Simulation summary

[r2SCAN, of the electrons alone, at long wavelengths] InTl₃Sb₂Te₂Se₄ (space group P3̄m1): birefringence magnitude = 0.021, optical index n = 4.286
[r2SCANh, of the electrons alone, at long wavelengths] TiO2-II (space group Pbcn): birefringence magnitude = 0.218, optical index n = 2.485; vs experimental value: TiO2 (anatase, I41/amd): refractive index 2.55 (powder); TiO2 (rutile, P42/mnm): size of the birefringence 0.28 (at 589 nm)
[r2SCANh, of the electrons alone, at long wavelengths] olivine-type LuLiSiO₄: birefringence magnitude = 0.037, optical index n = 1.717
[r2SCAN, of the electrons alone, at long wavelengths] WMg₃N₄ (space group Pmn2₁): birefringence magnitude = 0.078, optical index n = 2.137
[r2SCAN, of the electrons alone, at long wavelengths] CaAlB3O7 (space group Pc): birefringence magnitude = 0.011, optical index n = 1.719; vs experimental value: CaAlB3O7 (johachidolite, Cmme): refractive index 1.717 (at 589 nm, single value)
[r2SCAN, of the electrons alone, at long wavelengths] NbBaO₂N (space group Pmc2₁): birefringence magnitude = 0.131, optical index n = 2.410
[r2SCAN, of the electrons alone, at long wavelengths] Hf₂O₁₃S₃ (space group R3̄c): birefringence magnitude = 0.025, optical index n = 1.703
[r2SCANh, of the electrons alone, at long wavelengths] SrCN2 (space group C2/m): birefringence magnitude = 0.290, optical index n = 1.732
[r2SCAN, of the electrons alone, at long wavelengths] Sn₂NaKCl₆ (space group R3): birefringence magnitude = 0.044, optical index n = 1.817
[r2SCAN, of the electrons alone, at long wavelengths] Be₂LiNa₃F₈ (space group P2₁/c): birefringence magnitude = 0.002, optical index n = 1.350
[r2SCAN, of the electrons alone, at long wavelengths] TiAl₂ZnN₄ (space group Pmn2₁): birefringence magnitude = 0.079, optical index n = 2.366
[r2SCAN+U, of the electrons alone, at long wavelengths] Na3Li2Cu3Ti4O12 (space group C2/m): birefringence magnitude = 0.239, optical index n = 2.211
[r2SCAN, of the electrons alone, at long wavelengths] Hf₂Mg₆N₆ClF (space group Fm3̄m): birefringence magnitude = 0.000, optical index n = 2.456
[r2SCAN, of the electrons alone, at long wavelengths] NbNaO₂ (space group P6₃/mmc): birefringence magnitude = 1.345, optical index n = 2.789
[r2SCAN, of the electrons alone, at long wavelengths] body-centered cubic Ag₃PO₄: birefringence magnitude = 0.000, optical index n = 2.026; vs experimental value: refractive index 1.975 (cubic H2_1, at 589 nm)
[HSE06, on the structure from r2SCAN+U, of the electrons alone, at long wavelengths] monoclinic NbFeO₄ (space group P2/c): birefringence magnitude = 0.152, optical index n = 2.368
[r2SCAN0, of the electrons alone, at long wavelengths] Rb₂Ge₄O₉ (space group P6₃/m): birefringence magnitude = 0.031, optical index n = 1.679
[r2SCAN, of the electrons alone, at long wavelengths] Nb₂CaO₆ (space group Pnma): birefringence magnitude = 0.284, optical index n = 2.235; vs experimental value: Nb2CaO6 (Pbcn): refractive index 2.07 (along a, alpha index)
[r2SCAN, of the electrons alone, at long wavelengths] Na₁₂Sr₂CaC₉N₁₈ (space group P3̄m1): birefringence magnitude = 0.000, optical index n = 1.728
[r2SCANh, of the electrons alone, at long wavelengths] Li5Nb5WO18 (space group P3): birefringence magnitude = 0.066, optical index n = 2.175
[r2SCAN, of the electrons alone, at long wavelengths] kappa-Ga₂O₃: birefringence magnitude = 0.026, optical index n = 1.971; vs experimental value: Ga2O3 (Pna21): refractive index 1.94 (film, 185 nm, at 633 nm, spectroscopic ellipsometry)
[r2SCAN, of the electrons alone, at long wavelengths] ScLuLi₂CO₂ (space group P2₁/m): birefringence magnitude = 1.005, optical index n = 2.834
[r2SCANh, of the electrons alone, at long wavelengths] WSrON₂ (space group Pna2₁): birefringence magnitude = 0.387, optical index n = 2.673
[r2SCANh, of the electrons alone, at long wavelengths] ReSn₃In₃Si₂O₉ (space group R3m): birefringence magnitude = 0.006, optical index n = 2.346
[r2SCAN, of the electrons alone, at long wavelengths] ZnBaSiS₄ (space group Ama2): birefringence magnitude = 0.147, optical index n = 2.127
[r2SCANh, of the electrons alone, at long wavelengths] Cu3SiSe3 (space group R-3): birefringence magnitude = 0.018, optical index n = 2.648
[r2SCAN, of the electrons alone, at long wavelengths] monoclinic NaSbS2 (space group C2/c): birefringence magnitude = 0.583, optical index n = 2.616
[r2SCAN, of the electrons alone, at long wavelengths] Nb₃YO₆ (space group P6₃22): birefringence magnitude = 1.060, optical index n = 2.848
[r2SCAN, of the electrons alone, at long wavelengths] AlLaN₂ (space group Pna2₁): birefringence magnitude = 0.138, optical index n = 2.515
[HSE06, on the structure from r2SCAN+U, of the electrons alone, at long wavelengths] FeCaSbO₅ (space group C2/c): birefringence magnitude = 0.105, optical index n = 1.922
[r2SCAN, of the electrons alone, at long wavelengths] MoMgYLiN₄ (space group Pc): birefringence magnitude = 0.124, optical index n = 2.344
[r2SCANh, of the electrons alone, at long wavelengths] TaTiBaTlO₆ (space group R3m): birefringence magnitude = 0.100, optical index n = 2.328